When Sc3InN4 [Pm-3m] is calculated with LDA, the average volume per atom is 11.3 Å3/atom.
We ran PBE on Tb4Mn5Co3 [P63/mmc] and found that its average volume per atom is 16.2 Å3/atom.
When Zn2SSe [No. 156] (uniaxially strained by +4.5% along [11-20]) is calculated with PBEsol+D3(BJ), the average volume per atom is 20.4 Å3/atom.
We ran PBE+U on SrCaZr2O6 [No. 44] and found that its average volume per atom is 13.8 Å3/atom.
Experiment gives La3In (Pm-3m) a volume of 32.88 Å³/atom (diffraction). When Cu3Au-type La3In is calculated with RPBE, the average volume per atom is 34.1 Å3/atom.
When TiMoCN [No. 160] is calculated with PET-OMat-S (machine-learned potential), the average volume per atom is 10.1 Å3/atom.
We ran r2SCAN on RbSnBr3 [Pm-3m] and found that its average volume per atom is 39.3 Å3/atom.
Experimentally, NiTi2 (Fd-3m) has a volume of 14.94 Å³/atom (diffraction). We ran r2SCAN on NiTi2 [No. 225] and found that its average volume per atom is 16.4 Å3/atom.
When La2GaAlO6 [No. 12] is calculated with LDA, the average volume per atom is 11.0 Å3/atom.
We ran PET-OMat-S+D3(BJ) (machine-learned potential) on AlB3P4 [No. 44] and found that its average volume per atom is 17.5 Å3/atom.
We ran SevenNet-0 (machine-learned potential) on TaVS5 [No. 38] and found that its average volume per atom is 23.5 Å3/atom.
Measurements on unstrained SrTiO3 (I4/mcm) find a volume of 11.84 Å³/atom (diffraction). When tetragonal SrTiO3 [No. 140] (biaxially strained by -2% in the (001) plane) is calculated with AM05+U, the average volume per atom is 11.7 Å3/atom.
When GeSiC2 [No. 186] is calculated with PBE, the average volume per atom is 11.3 Å3/atom.
When Be3MgS3Se [No. 160] is calculated with PET-OMat-S (machine-learned potential), the average volume per atom is 17.1 Å3/atom.
When Ti4VCrC4 [No. 12] (biaxially strained by -3.6% in the (001) plane) is calculated with GFN1-xTB (tight binding), the average volume per atom is 10.0 Å3/atom.
In experiments on unstrained AgBr (Fm-3m), the volume is 24.04 Å³/atom (diffraction). We ran PW91 on bromargyrite (AgBr) (biaxially strained by +1% in the (111) plane) and found that its average volume per atom is 24.9 Å3/atom.
Measurements on Tl2Cu2SnS4 (Ibam) find a volume of 22.58 Å³/atom (175 K, diffraction). When Tl2Cu2SnS4 [No. 72] is calculated with PET-OMat-S (machine-learned potential), the average volume per atom is 23.5 Å3/atom.
Experiment gives RuO2 (P42/mnm) a volume of 10.46 Å³/atom (diffraction). We ran PBEsol on RuO2 [P42/mnm] and found that its average volume per atom is 10.2 Å3/atom.
We ran MACE-MPA-0+D3(BJ) (machine-learned potential) on Mg2ZrSnO6 [I4/m] and found that its average volume per atom is 12.4 Å3/atom.
When Cd4SSeTe2 [No. 156] is calculated with MACE-MPA-0 (machine-learned potential), the average volume per atom is 32.4 Å3/atom.
In experiments on GaP (F-43m), the volume is 20.24 Å³/atom (diffraction). When 2H-GaP is calculated with GFN1-xTB (tight binding), the average volume per atom is 22.5 Å3/atom.
We ran SevenNet-0+D3(BJ) (machine-learned potential) on beta-NaFeO2-type MgSiN2 and found that its average volume per atom is 10.6 Å3/atom.
When Ti2SeS [No. 187] is calculated with PBEsol, the average volume per atom is 15.4 Å3/atom.
When Li2N2S3O3 [No. 5] (uniaxially strained by +1% along [100]) is calculated with PET-OMat-S (machine-learned potential), the average volume per atom is 15.0 Å3/atom.